First-principles data

Compound & Space group & Case & Theory & Remark & Result & observed \\
\hline
Ti3VO6 & Pm & - & PBEsol & - & magnetization M 0.0 μ_B/atom & - \\
NaPF6 & R-3, no. 148 & cell parameters taken from NaAsF6 & PBEsol & - & mean NN distance 1.717 Å; average of the 6 shortest interatomic distances from the P site 1.629 Å & - \\
Pb3Sn2O7 & I4/mmm & - & PBEsol & - & harmonic mean of the directional hole effective masses 0.938 m_e & - \\
TiNbRu4Al2 & R-3m, no. 166 & under biaxial strain of -1% in the (0001) plane & PET-OMat-S (machine-learned potential) & - & strain energy 3.344 meV atom⁻¹; mean in-plane stress σ_∥ (positive = tensile) -3.722 GPa & - \\
LiSbS2 & R-3m, no. 166 & - & PBE & - & calculated energy band gap 1.0 eV & - \\
CoPt2Cu & I-4m2, no. 119 & - & PBEsol & - & formation enthalpy 0.0 eV per atom & - \\
In3AlGa2Se6 & - & isolated sheet & GLLB-SC & - & calculated E_g^dir 2.978 eV & - \\
Cd4CuGaO6 & P2/m, no. 10 & - & MACE-MPA-0 (machine-learned potential) & - & formation enthalpy -1.1 eV per atom & - \\
cubic CaHfO3 & - & under 8 GPa & rVV10 & - & conduction-band effective mass 0.51 m_e & - \\
ordered Hf0.5Zr0.25Ti0.25O2 & Amm2, no. 38 & - & MACE-MPA-0 (machine-learned potential) & - & volume 11 Å³/atom & - \\
In2NSb & R3m & +1.5% uniaxial strain along [11-20] & r2SCAN & - & volume 24 Å³/atom & - \\
Mo4SSe7 & Pm & -2.4% uniaxial strain along [100] & r²SCAN+rVV10 & - & calculated E_g^dir 1.139 eV & - \\
BiRuFe2O6 & R3 & - & PBEsol & - & volume 11 Å³/atom & - \\
rhombohedral CsGeCl3 & - & cell parameters taken from CsGeBr3 & PBEsol & - & compression modulus 5 GPa & - \\
Ga2AlP3 & P3m1, no. 156 & - & PET-MAD-S 1.6 (machine-learned potential) & - & lowest ω_opt(Γ) (< 0 if imaginary) 74.82 1/cm & - \\
Al3Ga3N4As2 & Amm2 & - & PBE & - & DOS near E_F (about ±0.4 eV) 0.221 states/eV per atom & - \\
ZrTi6N7 & R-3m & at 5 GPa & PBE & - & DOS near E_F (about ±0.4 eV) 0.410 states/eV per atom & - \\
Hf3TiO8 & P-4m2 & on the lattice of Hf3ZrO8 & PBE & - & calculated E_g^dir 2.244 eV & - \\
FePdCo2 & I4/mmm & - & r2SCAN & - & DOS near E_F (about ±0.2 eV) 0.725 states/eV per atom; avg. Fermi velocity v_F 3.965 10⁵ m/s; DOS spin polarization near E_F -63.77 %; maximum local spin moment 3.039 μB & - \\
ordered Hf0.5Zr0.5N & Pmmn, no. 59 & under biaxial strain of -2% in the (001) plane & PBE & - & calculated energy band gap 0.0 eV & - \\
PtCuNi & F-43m, no. 216 & - & r2SCAN & without LO-TO splitting & highest-frequency Γ mode without LO–TO splitting 255 1/cm & - \\
H4SnN2F2 & C2/m & +2.25% shear strain between [001] and [010] & r²SCAN+D3(BJ) & - & calculated energy band gap 3.8 eV & - \\
Ta4WHfC6 & P3m1, no. 156 & - & PET-OMAD-S (machine-learned potential) & without LO-TO splitting & highest-frequency Γ mode without LO–TO splitting 707 1/cm & - \\
SnGe & I-4m2 & +1% biaxial strain in the (110) plane & PET-OMAD-S (machine-learned potential) & - & volume 23 Å³/atom & - \\
NiAl9 & P-6m2, no. 187 & - & MACE-MPA-0 (machine-learned potential) & without LO-TO splitting & highest-frequency Γ mode without LO–TO splitting 307 1/cm & - \\
ordered Cd0.6Zn0.4S0.6Se0.4 & Cm, no. 8 & - & PBEsol & - & volume 24 Å³/atom & - \\
In4GaBN6 & Cm & - & optB88-vdW & doubtful: it includes the strain energy of another functional's geometry & formation enthalpy -0.2 eV per atom & - \\
ordered Zr0.5Hf0.5Fe2 & F-43m, no. 216 & - & PBEsol & - & formation enthalpy -0.3 eV per atom & - \\
MnBi2Te4 & R-3m & - & LDA & - & maximum local spin moment 4.615 μB & ordered moment 4.04 μB (for Mn, 10 K, neutron powder diffraction) \\
Cs2MoCl6 & Fm-3m, no. 225 & - & MACE-MPA-0 (machine-learned potential) & - & compression modulus 6 GPa & - \\
InGa3AlNAs4 & Cm, no. 8 & - & MACE-MPA-0 (machine-learned potential) & - & volume 22 Å³/atom & - \\
beta-Na3SbS4 & - & - & PET-MAD-S 1.6 (machine-learned potential) & - & formation enthalpy -1.0 eV per atom & - \\